formula  space group  system  functional  remark  result  measured
TiSi  Cmmm  (100) surface, 7.2 Å film  PBE  -  electronic density of states near the Fermi level (within about 0.2 eV) 0.686 states/eV per atom  -
Mn2AlSb  P21  (100) surface, 14.8 Å film  r2SCAN  -  electronic density of states near the Fermi level (within about 0.2 eV) 0.564 states/eV per atom; spin polarization near EF -31.71 %; maximum local spin moment 3.689 Bohr magnetons  -
TaNbCN  R3m  (11-20) surface, 9.4 Å film  PBEsol  -  electronic density of states near the Fermi level (within about 0.2 eV) 0.450 states/eV per atom  -
RhSi (rhodium silicide)  -  slab cut parallel to the (010) plane, ca. 9 Å thick, outermost rhodium exchanged for iridium  r2SCAN  -  electronic density of states near the Fermi level (within about 0.2 eV) 0.267 states/eV per atom  -
CSi₄  C2/m, no. 12  (110) facet, 7.1 Å slab  PBE  doubtful  electronic density of states near the Fermi level (within about 0.2 eV) 0.181 states/eV per atom  -
TiTaS₂Se₂  C2/m, no. 12  2D slab, 2-layer  r2SCAN  -  electronic density of states near the Fermi level (within about 0.2 eV) 0.407 states/eV per atom  -
NiPdGe₂  Pmn2₁, no. 31  -  PBEsol  -  electronic density of states near the Fermi level (within about 0.2 eV) 0.307 states/eV per atom  -
TiTaC2  R-3m  (11-20) surface, 4.6 Å film  WC  -  electronic density of states near the Fermi level (within about 0.2 eV) 0.555 states/eV per atom  -
Mo (molybdenum)  Im3̄m, no. 229  (110) facet, 8.9 Å slab  PBE  -  electronic density of states near the Fermi level (within about 0.2 eV) 0.980 states/eV per atom  -
AlZn  R3̄m, no. 166  (112̄0) facet, 8.6 Å slab  PBE+D3  doubtful: the k-mesh, or the interpolation on it, may be too coarse  electronic density of states near the Fermi level (within about 0.2 eV) 0.340 states/eV per atom  -
Ti2GaSeS2  C2  (100) surface, 3.5 Å film  PBE  -  electronic density of states near the Fermi level (within about 0.2 eV) 0.716 states/eV per atom  -
purple plague (AuAl₂)  Fm3̄m, no. 225  (110) facet, 10.7 Å slab  r2SCAN  doubtful  electronic density of states near the Fermi level (within about 0.2 eV) 0.320 states/eV per atom  -
CoRh  P6̄m2, no. 187  (112̄0) facet, 5.3 Å slab  PBEsol  -  electronic density of states near the Fermi level (within about 0.2 eV) 1.363 states/eV per atom; spin polarization near EF -54.65 %; maximum local spin moment 2.070 Bohr magnetons  -
WTiN2  P-3m1  (10-10) surface, 9.8 Å film  PBE  -  electronic density of states near the Fermi level (within about 0.2 eV) 0.370 states/eV per atom  -
alpha-titanium  P6₃/mmc, no. 194  -  WC  -  electronic density of states near the Fermi level (within about 0.2 eV) 1.071 states/eV per atom; average Fermi velocity 2.739 10⁵ m/s  -
gupeiite (triiron silicide)  -  -  WC  -  electronic density of states near the Fermi level (within about 0.2 eV) 0.722 states/eV per atom; average Fermi velocity 2.723 10⁵ m/s; spin polarization near EF -11.97 %; maximum local spin moment 2.460 Bohr magnetons  ordered moment = 2.2 μB (for Fe)
Ti₃Hf  P4/mmm, no. 123  (110) facet, 4.2 Å slab  LDA  -  electronic density of states near the Fermi level (within about 0.2 eV) 1.420 states/eV per atom  -
Ca2AgGe  Amm2  (010) surface, 5.8 Å film  PBE  -  electronic density of states near the Fermi level (within about 0.2 eV) 0.691 states/eV per atom  -
IrTaSi₂  Pmn2₁, no. 31  (100) facet, 6.2 Å slab  PBE  -  electronic density of states near the Fermi level (within about 0.2 eV) 0.640 states/eV per atom  -
mackinawite (ferrous sulfide)  -  2D slab, 5-layer  PBE+rVV10L  doubtful  electronic density of states near the Fermi level (within about 0.2 eV) 0.534 states/eV per atom  -
MgCuAl2  Cmcm  (001) surface, 3.6 Å film  r2SCAN  -  electronic density of states near the Fermi level (within about 0.2 eV) 0.760 states/eV per atom  -
hcp copper  P6₃/mmc, no. 194  (101̄0) facet, 10.9 Å slab  r2SCAN  -  electronic density of states near the Fermi level (within about 0.2 eV) 0.340 states/eV per atom  -
kotulskite (palladium monotelluride)  -  -  LDA  -  electronic density of states near the Fermi level (within about 0.2 eV) 0.495 states/eV per atom  -
ZrB₂ (zirconium diboride)  -  slab cut parallel to the (112̄0) plane, ca. 9 Å thick, outermost zirconium exchanged for titanium  PBE  -  electronic density of states near the Fermi level (within about 0.2 eV) 0.470 states/eV per atom  -